Calculated properties

Crystal; Space group; Case; Method; V/N [Å^3/atom]; lab value
Nb5Au2Si; I4/mcm; -; DFT (PBE); 17.4; -
CsMn2GaO6; Cmcm, No. 63; -; r2SCAN+U; 15.5; -
CaMoF6; P4_2/nnm, No. 134; -; r2SCAN+U; 18.1; -
Li3MnCl5; P2/m, No. 10; -; r2SCAN+U; 20.2; -
Zr3Al4C6; R-3m, No. 166; -; DFT (r2SCAN); 12.2; Zr3Al4C6 (R3m): volume 11.97 Å³/atom (diffraction)
KDy2NiO5; Immm, No. 71; -; r2SCAN+U; 13.1; -
ThB6; Pm-3m; no spin; DFT (PBE); 9.9; ThB6 (Pm-3m): volume 9.94 Å³/atom (diffraction)
LiFeS2; R3, No. 146; -; DFT (r2SCAN); 24.1; -
Pb2TiGeO6; P4mm, No. 99; -; r2SCANh; 13.0; -
BeHF; P-1, No. 2; -; DFT (r2SCAN); 10.5; -
CsCrF4; P4/mmm, No. 123; -; r2SCAN+U; 16.5; CsCrF4 (P-62m): volume 17.28 Å³/atom (293 K, diffraction)
ClF5; Cmc2_1, No. 36; -; DFT (r2SCAN); 14.5; -
Cs2CrSiN4; F-43m, No. 216; -; r2SCAN+rVV10; 16.0; -
SrPt5Te; P4/mmm, No. 123; -; DFT (r2SCAN); 19.0; -
LiNbCl6; R-3, No. 148; -; r2SCAN+rVV10; 22.9; -
YbLuCuSe3; Cmcm, No. 63; -; r2SCAN+rVV10; 21.8; -
CdInS2Cl; P3m1, No. 156; -; rev-vdW-DF2; 24.7; -
CaZrNi2Sb2; P-4m2, No. 115; -; DFT (PBE); 20.6; -
Zr5OsSb3; P6_3/mcm, No. 193; -; DFT (r2SCAN); 21.5; -
Sr3AlN3; P63/m; -; hybrid DFT (HSE06); 19.1; -
ZnSeO3; Pnma, No. 62; -; hybrid DFT (HSE06); 11.6; ZnSeO3 (Pbca): volume 13.40 Å³/atom (diffraction)
MgAl2Te2Cl2; P3m1, No. 156; -; r2SCAN+rVV10; 27.7; -
O3-NaScO2; R-3m, No. 166; -; hybrid DFT (HSE06); 11.7; volume 11.77 Å³/atom (diffraction)
cubic Sc2O3; Ia-3, No. 206; -; DFT (r2SCAN); 11.9; volume 11.80 Å³/atom (diffraction)